First-principles data

[r2SCAN+rVV10] CsNb3S6 (space group P-62m): computed band gap = 0.0 eV
[r²SCAN] CsYZn3Se5 (space group R3m, rhombohedral): formation energy = -1.3 eV/atom
[HSE] K4PbO4 (space group P-1, triclinic): computed band gap = 3.2 eV
[a study of an altermagnet's splitting in HSE06 (with r2SCAN+rVV10's k-mesh correction)] LiFeI4 (space group P-42c, tetragonal): mean AM spin splitting at the HSE06 level = 0.057 eV
[GGA-PBE] CeB6 (space group Pm-3m, cubic): density ρ = 4.87 g/cm^3, energy relative to the most stable decomposition products = -54 meV atom⁻¹, E_coh = 6.50 eV/atom, density of states at the Fermi level = 0.81 per eV per atom; vs experiment: density = 4.87 g/cm³ (298 K)
[r²SCAN] K2LiYF6 (space group Fm-3m, cubic): density ρ = 3.25 g/cm^3, energy relative to the most stable decomposition products = 56 meV atom⁻¹, E_coh = 4.86 eV/atom
[r2SCAN+U] LiFeRhO4 (space group Imma, orthorhombic): magnetization M = 0.6 μ_B/atom
[r²SCAN] Mg13Pb6 (space group P-3m1, trigonal): magnetization M = 0.0 μ_B/atom
[GGA-PBE] Cs2MgGeSe4 (space group C2, monoclinic): average volume per atom = 38 Å^3/atom
[r²SCAN] Na5V3O8 (space group P1): density ρ = 3.86 g/cm^3, energy relative to the most stable decomposition products = 90 meV atom⁻¹, E_coh = 4.91 eV/atom
[PET-OMat, harmonic (on a structure that the potential relaxed and DFT didn't)] α-Fe2O3 (space group R-3c): lowest Γ-point optical phonon frequency from a machine-learned potential (negative if imaginary) = 166 cm-1, ML-potential frequency of the top Gamma-point phonon excluding the LO shift = 634 cm-1, lowest vibrational wavenumber among modes that double the unit cell (machine-learned force field, negative when imaginary) = 124 cm-1, wavenumber of the largest imaginary mode from a machine-learned force field (written as negative, 0 if absent) = 0 cm-1, highest phonon frequency from a machine-learned interatomic potential = 675 cm-1, average phonon frequency from a machine-learning interatomic potential = 345 cm-1; vs experiment: highest zone-centre phonon = 614 cm⁻¹ (corundum-type alpha, powder, Raman)
[PBEsol+DMFT at 600 K with a fixed double counting, paramagnetic] ZrMn4P2 (space group P42/mnm, tetragonal): DMFT bandgap Eg in the PM phase = 0.0 eV, DMFT mass enhancement = 2.2, DMFT Sommerfeld coefficient Cel/T per formula unit = 41.2 mJ/(mol K²), largest equal-time local moment ⟨m_z²⟩^(1/2) from dynamical mean-field theory (DMFT) = 2.26 Bohr magnetons, largest screened local moment along one axis from paramagnetic DMFT = 1.0 Bohr magnetons
[GGA-PBEsol] NaPd2O4 (space group Pm, monoclinic), neutral oxygen-site vacancy: neutral vacancy formation energy E_f for the highest-electronegativity element = 1.64 eV, total magnetic moment difference (cell with one vacancy minus perfect cell) = 0.00 Bohr magnetons
[r²SCAN] K4MgZnSn2 (space group Pmma, orthorhombic): density ρ = 2.85 g/cm^3, energy relative to the most stable decomposition products = 54 meV atom⁻¹, E_coh = 1.83 eV/atom, density of states at the Fermi level = 0.01 per eV per atom
[DD-r2SCANH with spin-orbit coupling] Mg2NbN3 (space group Cmc21): DD-r2SCANH minimum direct gap minus fundamental gap = 0.16 eV
[DD-r2SCANH] BeCN2 (space group I-4m2, tetragonal): computed band gap = 6.4 eV
[GGA-PBE] V5N2H4 (space group I4/mmm): average volume per atom = 8 Å^3/atom
[r²SCAN] CsPb (space group P42/n): average volume per atom = 63 Å^3/atom
[HSE] LiCaYF6 (space group P-3, trigonal): computed band gap = 10.5 eV
[r²SCAN] RbAgZnBr4 (space group I-4, tetragonal): density ρ = 3.57 g/cm^3, E_coh = 2.61 eV/atom
[r²SCAN] VFe2B2 (space group Cmmm, orthorhombic): density ρ = 6.72 g/cm^3, E_coh = 5.70 eV/atom, density of states at the Fermi level = 0.536 per eV per atom
[r²SCAN] orthorhombic NiGe, non-spin-polarized: G = 71 GPa, elastic modulus (E) = 184 GPa
[GGA-PBE] Ta4Os4Ir5Pt3 (space group P-42m): formation energy = -0.5 eV/atom
[r²SCAN] Au5In (space group P6322, hexagonal): B0 = 138 GPa
[r2SCAN+U] NiVO3 (space group P-1, triclinic): formation energy = -2.0 eV/atom
[r²SCAN] Na2ZnH4 (space group P21/m, monoclinic): B0 = 18 GPa
[GGA-PBE] LiVF3 (space group R3c, rhombohedral): density ρ = 3.37 g/cm^3, energy relative to the most stable decomposition products = 95 meV atom⁻¹, E_coh = 4.73 eV/atom
[GGA-PBE] PrRh2Ge2 (space group I4/mmm) (remark: 4f moments left out): magnetization M = 0.0 μ_B/atom
[r²SCAN] Ta2Re (space group P-3m1, trigonal): G = 108 GPa, elastic modulus (E) = 284 GPa
[GGA-PBE] Hf4Pt5Sn6 (space group I-4, tetragonal): average volume per atom = 22 Å^3/atom
[r²SCAN] BeF2 (space group P63/mmc): density ρ = 1.40 g/cm^3, energy relative to the most stable decomposition products = 27 meV atom⁻¹, E_coh = 5.33 eV/atom; vs experiment: BeF2 (amorphous): density = 1.986 g/cm³ (298 K); BeF2 (phase not stated): cohesive energy = 359.4 kcal/mol (experimental atomization energy per formula unit)
[r²SCAN] KMg2Mn2As3 (space group P4mm): magnetization M = 0.0 μ_B/atom